First-principles data

Calculations on AuAg₂Pd₄ in Immm with HSE06 yield a density of states N(E) averaged over approximately EF ± 0.2 eV of 0.391 states/eV per atom. Calculations on HfCaCl₆ in R3̄ with HSE06 yield a ρ of 3.205 g/cm^3, a mean NN distance of 2.486 Å, a length of lattice vector a of 6.571 Å, a unit-cell edge length c of 17.93 Å and an average of the 6 shortest interatomic distances from the Hf site of 2.446 Å. Calculations on Cu₄Si in I4/m (uniaxial [110] strain of -1%) with PET-OMat-S (machine-learned potential) yield a volume of 11.9 Å³/atom. When unstrained La2O2S (P-3m1) is measured, the volume is 19.70 Å³/atom (diffraction). Calculations on hexagonal La2O2S in P-3m1 (-2% uniaxial strain along [1-100]) with PBEsol yield a volume of 19.1 Å³/atom. Calculations on Hg₃Sc₂Sb₄ in P4̄3m (uniaxial [110] strain of +3.6%) with revTPSS yield a theoretical Eg (direct) of 0.524 eV. With TASK, we obtain for La₃AsS₃ in P2₁/m (uniaxially strained by +1.6% along [001], zero transverse strain) a theoretical bandgap of 1.23 eV. With PET-MAD-S 1.6 (machine-learned potential), we obtain for Al₄NP₂Sb in Pm an elastic-constant Debye temperature TD of 447.0 K. Calculations on CuCo₂Zr₃ in P4/mmm with SevenNet-0 (machine-learned potential) yield an enthalpy of formation of -0.20 eV per atom. Calculations on InRu₂Ta in Fm3̄m (+4.5% shear, axes [110] and [001]) with r2SCAN (remark: doubtful: the average over energy may be far from the value at the Fermi level itself, and can even change the other way) yield a density of states N(E) averaged over approximately EF ± 0.2 eV of 0.109 states/eV per atom. Calculations on PbInAu₄Ag₂Mg₄ in P2/m with TM yield a density of states N(E) averaged over approximately EF ± 0.4 eV of 0.287 states/eV per atom. With HSE06, we obtain for SnZnCl₆ in P312 a theoretical Eg (direct) of 2.582 eV. Calculations on ZnCu₂AgSc₄ in R3̄m with WC yield a volume of 17.7 Å³/atom. Calculations on Cs4ZnCdSb2H2 in Pm (+1% uniaxial strain along [001]) with PBEsol yield an E(ε) − E(0) of 0.102 meV/atom and a σ (uniaxial, tension positive) of 0.117 GPa. With HSE06, we obtain for W₂Sc₂BC₂ in P1 a theoretical bandgap of 0.00 eV. With r2SCAN, we obtain for Cu₂NiTi in P2₁/m a density of states N(E) averaged over approximately EF ± 0.2 eV of 0.599 states/eV per atom, a G_VRH of 47.62 GPa, an E_Hill of 130.2 GPa, an energy relative to the P4/nmm phase of 42.69 meV/atom, an isotropic Poisson ratio (VRH) of 0.368 and a speed of sound (longitudinal, polycrystalline) of 5.386 km/s. Calculations on TiMo3SSe7 in Cm (at 4 GPa) with r2SCAN+D3(BJ) yield a volume of 19.0 Å³/atom. Calculations on gurimite (V₂Ba₃O₈) (uniaxial [11̄00] strain of -0.5%) with PBEsol yield a lowest photon energy hν with α ≥ 10 μm⁻¹ of 3.954 eV, a reflectance at 589 nm of 15.10 %, a refractive index at 589 nm of 2.271, a k at 589 nm of 0.000, a refractive index at 193 nm of 2.485 and a k at 193 nm of 1.100. Measurements on C6H14O5 (C2) find a = 10.675, b = 7.35, c = 5.197 Å (on the paper's own axes). Calculations on C6H14O5 in C2 (at 4.5 GPa) with r2SCAN+D3(BJ) yield a length of lattice vector a of 10.32 Å, a length of lattice vector b of 7.014 Å, a unit-cell edge length c of 4.698 Å, a ρ of 1.710 g/cm^3, a mean NN distance of 1.049 Å and a shortest H–neighbor distance in the first coordination shell of 0.992 Å. Calculations on CrRh3 in Pm-3m (+2% biaxial strain in the (001) plane) with LDA yield a net spin moment of 0.28 Bohr magnetons per atom. Calculations on Ta₂SrAs₂O₁₁ in Cm with r2SCAN yield an enthalpy of formation of -2.45 eV per atom. Calculations on C₁₀H₆Tl₂F₄N₄ in C2/m with PBEsol+D3(BJ) yield a CBM effective mass of 2.38 m_0. Calculations on TaScO₄ in Cmmm (uniaxial [010] strain of -1%) with PBEsol yield an E(ε) − E(0) of 1.232 meV/atom and a σ (uniaxial, tension positive) of -3.000 GPa. As measured, GeSe (Pnma) has a bulk modulus of 37.9 GPa. Calculations on γ-GeSe with rev-vdW-DF2 yield a bulk modulus of 31 GPa. With PET-MAD-S 1.6 (machine-learned potential), we obtain for InRuTaSc in P4mm a G_VRH of 54.87 GPa, an E_Hill of 140.4 GPa, an elastic modulus C11 of 236.3 GPa, an elastic modulus C12 of 62.89 GPa, an elastic modulus C13 of 56.33 GPa and an elastic modulus C33 of 153.4 GPa. Calculations on Cd₃Ir₄Fe in P4/mmm with MACE-MPA-0 (machine-learned potential) yield a frequency of the lowest Γ-point optical mode (negative values denote imaginary frequencies) of 26.52 cm⁻¹. Calculations on HSbSe₂ in C2/m with r2SCAN+D3(BJ) yield a CBM effective mass of 0.35 m_0. Calculations on MnIn₃Cd₂S₈ in R3̄m with HSE06 yield a net spin moment of 0.29 Bohr magnetons per atom. With PET-OMat-S (machine-learned potential), we obtain for Al₃CuPt in I4mm a frequency of the lowest Γ-point optical mode (negative values denote imaginary frequencies) of 91.89 cm⁻¹. With PBEsol, we obtain for NaCa2Ga4 in Immm (-2.25% biaxial strain in the (100) plane) (remark: doubtful) an E(ε) − E(0) of 6.740 meV/atom. Calculations on Si3C2Ge in Cm with LDA (remark: doubtful: it includes the strain energy of another functional's geometry) yield an enthalpy of formation of 0.18 eV per atom. Experiment gives GaCo2Fe (Fm-3m) a volume of 11.80 Å³/atom (diffraction). Calculations on GaCo₂Fe in Fm3̄m with r2SCAN yield a volume of 11.4 Å³/atom. Calculations on Sn2GeSi5 in Imm2 with rMS-RPBEl yield a theoretical bandgap of 0.26 eV.